formula; space group; system; theory; result; experiment
tin sesquiselenide (Sn₂Se₃); P3̄m1; -; r²SCAN+rVV10; "plasma frequency along a 2.99 eV; plasma frequency along b 2.99 eV; plasma frequency along c 2.55 eV; highest plasma frequency of any direction 2.99 eV"; -
magnesium aluminate (MgAl₂O₄); Imma; temperature: 300, grain: 20; Boltzmann equation in PET-MAD, on a structure that the potential relaxed and DFT didn't; "mean lattice thermal conductivity at 300 K by the Boltzmann equation in a learned potential 45.18 W/(m K); lattice thermal conductivity in its best direction at 300 K by the Boltzmann equation in a learned potential 46.84 W/(m K); lattice thermal conductivity in its worst direction at 300 K by the Boltzmann equation in a learned potential 44.35 W/(m K); ratio of the best direction's lattice thermal conductivity to the worst's at 300 K by the Boltzmann equation in a learned potential 1.06; mean lattice thermal conductivity with one isotope of each element at 300 K by the Boltzmann equation in a learned potential 46.08 W/(m K); mean width of the phonons, as a share of their frequency, at 300 K by the Boltzmann equation in a learned potential 0.56 %"; MgAl2O4 (spinel, Fd-3m): thermal conductivity 14.6 W/(m K) (298 K)
RuIn3; P42/mnm; -; Boltzmann equation in r²SCAN; "share of the lattice thermal conductivity that is tunnelling between modes at 300 K by the Boltzmann equation in r2SCAN 5.00 %; ratio of the best direction's lattice thermal conductivity to the worst's at 300 K by the Boltzmann equation in r2SCAN 1.20; lattice thermal conductivity in its worst direction at 300 K by the Boltzmann equation in r2SCAN 3.33 W/(m K); mean width of the phonons, as a share of their frequency, at 300 K by the Boltzmann equation in r2SCAN 1.20 %; mean lattice thermal conductivity in r2SCAN at 300 K 3.77 W/(m K)"; thermal conductivity 5.5 W/(m K) (300 K, less the electrons' part, lattice part)
LiNi6O7; R-3; double counting: following, bands: r2scan, kelvin: 600; r²SCAN+DMFT at 600 K, paramagnetic, with an assumed rate for phonons; resistivity at 600 K by DMFT 359 μΩ cm; -
Sc-Mg-Al compound ScMgAl₂; P4/mmm; -; r²SCAN+rVV10; bulk modulus 76 GPa; -
Sc-Hf-Os compound ScHf₇Os₈; P4/mmm; -; the bands' velocities (r²SCAN, with PBEsol's spin-orbit correction); plasma energy in r2SCAN 4.05 eV; -
Ra6IrAg; R3; -; r²SCAN; calculated band gap 0.00 eV; -
gallium nitride (GaN); Fm3̄c; -; r²SCAN; "shear modulus 59 GPa; Young's modulus 154 GPa"; GaN (P63mc): shear modulus 120 GPa (isotropic average), Young's modulus 294 GPa